Simulation summary

Li<sub>2</sub>ZrN<sub>2</sub> (space group P-3m1) by GW (G0W0 from PBE) -> calculated direct band gap 3.200 eV
NaSb<sub>2</sub>NbO<sub>6</sub> (space group P4mm), at 2 gigapascals by r²SCAN+rVV10 -> calculated direct band gap 1.476 eV
ordered Hf<sub>0.25</sub>Ti<sub>0.75</sub>O<sub>2</sub> (space group C222), at 16 gigapascals by GW (G0W0 from PBEsol) -> calculated direct band gap 3.766 eV
SrAl2PbO6 (space group I-42m) by DFT-HSE06 -> calculated direct band gap 1.072 eV
wurtzite ZnTe (space group P63mc) by PW91 -> calculated direct band gap 1.117 eV; vs measured: ZnTe (P63mc): band gap 2.3 eV (nanostructure, micro-photoluminescence of single nanowires at room temperature)
ordered Ga<sub>1.5</sub>Al<sub>0.5</sub>O<sub>3</sub> (space group Cm), -1% equibiaxial strain in (010) by HSE06@PBE -> calculated direct band gap 4.616 eV; vs measured: Ga1.5Al0.5O3 (alloy, monoclinic beta, C2/m): band gap 5.15 eV (film, XPS energy loss onset)
KMgBi (space group P4/nmm) by DFT-r2SCAN -> calculated direct band gap 0.963 eV; vs measured: band gap 0.02 eV (single crystal, 5.2 K, scanning tunnelling spectroscopy)
BaSrTi<sub>2</sub>O<sub>6</sub> (space group P4/mmm) by DFT-PBE -> calculated direct band gap 1.863 eV; vs measured: BaSrTi2O6 (alloy, Pm-3m): smallest direct gap 3.96 eV (film, optical transmittance)
KLiTa2O6 (space group R3), +3% uniaxial strain along [0001] by HSE06@PBE -> calculated direct band gap 4.650 eV
CdZnTe2 (space group P3m1), -1.5% biaxial strain in the (0001) plane by DFT-HSE06 -> calculated direct band gap 1.678 eV
CuZn<sub>2</sub>ScSe<sub>4</sub> (space group I-42m) by DFT-PBE -> calculated direct band gap 1.387 eV
ordered Sc<sub>0.5</sub>Al<sub>0.5</sub>N (space group P4/mmm) by DFT-PBEsol -> calculated direct band gap 0.599 eV
LaLuGeI<sub>2</sub>, ultrathin sheet, biaxially strained in plane by +1.2% by DFT-PBE -> calculated direct band gap 0.583 eV
Ba<sub>5</sub>P<sub>4</sub> (space group Pnma), uniaxially strained by +1.6% along [001], zero transverse strain by vdW-DF-cx -> calculated direct band gap 1.077 eV
Sc2AlN3 (space group P-3m1) by PBEsol0 -> calculated direct band gap 3.695 eV
Pb2TiHfO6 (space group P4/mmm), at 4 GPa by DFT-PBE -> calculated direct band gap 1.550 eV